{"compound": "K4TcO4", "space_group": "C2/m", "method": "hybrid DFT (HSE06)", "calculated band-gap energy [eV]": 1.78}
{"compound": "C16H18O2", "space_group": "P21/c", "method": "r2SCAN+rVV10", "calculated band-gap energy [eV]": 3.57}
{"compound": "ordered Mg₀.₅Zn₀.₅O", "space_group": "P3m1", "measured": "Mg0.5Zn0.5O (alloy, P63mc): band gap = 4.5 eV (film)", "method": "GW (G0W0@r2SCAN)", "calculated band-gap energy [eV]": 4.30}
{"compound": "indium zirconium tantalum oxide (InZrTaO₆)", "space_group": "P3̄1c", "method": "hybrid DFT (HSE06)", "calculated band-gap energy [eV]": 4.53}
{"compound": "Ni2Pd3Pt2", "space_group": "C2/m", "method": "DFT (r2SCAN)", "calculated band-gap energy [eV]": 0.00}
{"compound": "hafnium cobalt silicide (Hf₂CoSi₂)", "space_group": "C2/m", "method": "DFT (r2SCAN)", "calculated band-gap energy [eV]": 0.00}
{"compound": "magnesium iron protactinium oxide (MgFe₂PaO₆)", "space_group": "R3", "method": "r2SCAN+U", "calculated band-gap energy [eV]": 1.24}
{"compound": "CeAc(BO₃)₂", "space_group": "C2/c", "method": "hybrid DFT (HSE06)", "calculated band-gap energy [eV]": 4.26}
{"compound": "RhTaO4", "space_group": "P2/c", "method": "DFT (r2SCAN)", "calculated band-gap energy [eV]": 0.98}
{"compound": "calcium aluminum silicide (Ca₂AlSi₃)", "space_group": "Imm2", "method": "DFT (r2SCAN)", "calculated band-gap energy [eV]": 0.00}
{"compound": "Tl₃BS₄", "space_group": "C2", "method": "hybrid DFT (HSE06)", "calculated band-gap energy [eV]": 1.99}
{"compound": "Y5Ir3", "space_group": "P4/ncc", "method": "DFT (r2SCAN)", "calculated band-gap energy [eV]": 0.00}
{"compound": "RbC₃O₃ (dirubidium rhodizonate)", "space_group": "C2/m", "method": "DFT (r2SCAN)", "calculated band-gap energy [eV]": 1.15}
{"compound": "Hf4GaC2Sb", "space_group": "P-6m2", "method": "DFT (r2SCAN)", "calculated band-gap energy [eV]": 0.00}
{"compound": "magnesium molybdenum oxide (Mg₃MoO₆)", "space_group": "R3̄", "method": "hybrid DFT (HSE06)", "calculated band-gap energy [eV]": 3.82}
{"compound": "silver chromium titanium sulfide (AgCrTiS₄)", "space_group": "P2/m", "method": "DFT (r2SCAN)", "calculated band-gap energy [eV]": 0.23}
{"compound": "Rb2Tm2PuS6", "space_group": "C2/m", "method": "hybrid DFT (HSE06)", "remark": "4f levels left out", "calculated band-gap energy [eV]": 2.14}
{"compound": "Rb₂Y₂SeS₃", "space_group": "P3m1", "method": "r2SCAN+rVV10", "calculated band-gap energy [eV]": 2.34}
{"compound": "lanthanum manganese iron carbide (LaMnFeC₂)", "space_group": "I4̄m2", "method": "hybrid DFT (HSE06)", "calculated band-gap energy [eV]": 0.00}
{"compound": "gadolinium lutetium oxide (Gd₅Lu₃O₁₂)", "space_group": "I2₁2₁2₁", "method": "hybrid DFT (HSE06)", "calculated band-gap energy [eV]": 5.04}
{"compound": "lanthanum zinc rhodium oxide (La₂ZnRhO₆)", "space_group": "R3̄", "method": "DFT (r2SCAN)", "calculated band-gap energy [eV]": 0.00}
{"compound": "FeRh2", "space_group": "P-3m1", "method": "hybrid DFT (HSE06)", "calculated band-gap energy [eV]": 0.00}
{"compound": "sodium chromium titanium sulfide (Na₃Cr₂TiS₆)", "space_group": "C2/m", "method": "DFT (r2SCAN)", "calculated band-gap energy [eV]": 0.48}
{"compound": "lithium lutetium palladium silicide (LiLuPdSi)", "space_group": "F4̄3m", "method": "DFT (r2SCAN)", "calculated band-gap energy [eV]": 0.59}